Calculated properties

With DFT (r2SCAN), we obtain for stannite ZnCu$_{2}$GeS$_{4}$ (I$\bar{4}$2m) a volume per atom of 19 A^3/atom. Calculations on CBr$_{2}$Se$_{4}$ (Pna2$_{1}$) (at 1.5 GPa) with rVV10 yield a volume per atom of 25 A^3/atom. Experiment gives CBr2Se4 (Pna21) at ambient pressure a volume of 26.82 Å³/atom (diffraction). With DFT (r2SCAN), we obtain for ScRbS$_{2}$ (P6$_{3}$/mmc) a volume per atom of 24 A^3/atom. Measurements on ScRbS2 (R-3m) find a volume of 23.98 Å³/atom (293 K, diffraction). With DFT (r2SCAN), we obtain for Pb4ZnSeTe4 (I4/mmm) a volume per atom of 33 A^3/atom. Calculations on Al$_{6}$CoFeMn$_{4}$ (Amm2) with DFT (PBEsol) yield a volume per atom of 12 A^3/atom. With rev-vdW-DF2, we obtain for CrMn2I6 (C2/m) (+1% biaxial strain in the (001) plane) a volume per atom of 33 A^3/atom. Calculations on BiHgBaNa (F$\bar{4}$3m) (under biaxial strain of +1% in the (111) plane) with DFT (PBEsol) yield a volume per atom of 33 A^3/atom. With PET-OMat-S+D3(BJ) (machine-learned potential), we obtain for P4SO6 (P21/c) (at 3 GPa) a volume per atom of 14 A^3/atom. Calculations on CuPt$_{3}$Co$_{3}$ (Cm) with DFT (r2SCAN) yield a volume per atom of 13 A^3/atom. Calculations on AuSbO2 (R-3m) with MS0 yield a volume per atom of 16 A^3/atom. Calculations on WTe$_{2}$F (R$\bar{3}$m) with PET-OMat-S (machine-learned potential) yield a volume per atom of 23 A^3/atom. With HSE03+SOC, we obtain for Mo2NiPt (Pmm2) (at 2 GPa) a volume per atom of 14 A^3/atom. Calculations on ZrLi$_{2}$Rb$_{2}$S$_{4}$ (C2) with DFT (PBEsol) yield a volume per atom of 26 A^3/atom. Calculations on ZnGeP$_{2}$ (Aem2) with DFT (r2SCAN) yield a volume per atom of 20 A^3/atom. In experiments on ZnGeP2 (I-42d), the volume is 20.05 Å³/atom (diffraction). Calculations on Ag$_{2}$Au$_{6}$Mn (C2/m) (under biaxial strain of -2.4% in the (100) plane) with DFT (PBEsol) yield a volume per atom of 16 A^3/atom. With DFT (PBEsol), we obtain for HfZnO$_{3}$ (Amm2) a volume per atom of 17 A^3/atom.